When Cu3Se2 (R32, No. 155) is calculated with r2SCAN meta-GGA, the volume is 16.8 Å³/atom. When Cu3Se2 (P-421m) is measured, the volume is 17.54 Å³/atom (diffraction).
We ran MACE-MPA-0 (machine-learned potential) on lithium hexafluorohafnate (P312, No. 149) and found that its volume is 12.2 Å³/atom. In the lab, Li2HfF6 (P-31m) shows a volume of 11.06 Å³/atom (293 K, diffraction).
When Ti2Cu3 (P4/nmm, No. 129) (under biaxial strain of +1.2% in the (001) plane) is calculated with r2SCAN meta-GGA, the volume is 13.7 Å³/atom. In the lab, unstrained Ti2Cu3 (P4/nmm) shows a volume of 13.67 Å³/atom (diffraction).
We ran GGA-PBEsol on L21 TaCo2Al and found that its volume is 12.8 Å³/atom.
We ran PET-OMAD-S+D3(BJ) (machine-learned potential) on Sr2OTe (P4/nmm, No. 129) (at 6 gigapascals) and found that its volume is 22.8 Å³/atom.
When C16H11ClO (P1, No. 1) (under biaxial strain of -0.5% in the (001) plane) is calculated with rVV10, the volume is 9.8 Å³/atom. In the lab, unstrained C16H11ClO (P1) shows a volume of 10.22 Å³/atom (100 K, diffraction).
We ran LAK on BaAl2ZrO6 (P4/mmm, No. 123) (at 5 gigapascals) and found that its volume is 10.5 Å³/atom.
When InGaAl5P7 (R3m, No. 160) is calculated with GFN1-xTB (tight binding), the volume is 22.2 Å³/atom.
When V8Ni (I4/mmm, No. 139) is calculated with MACE-MPA-0 (machine-learned potential), the volume is 13.1 Å³/atom.
We ran AM05 on BaSrAgP (F-43m, No. 216) and found that its volume is 28.4 Å³/atom.
When BiTeSe3 (P21/m) (at 2 GPa) is calculated with GGA-PBEsol, the volume is 28.2 Å³/atom.
We ran GGA-PBEsol on Co8Pd3 (C2/m, No. 12) and found that its volume is 11.7 Å³/atom.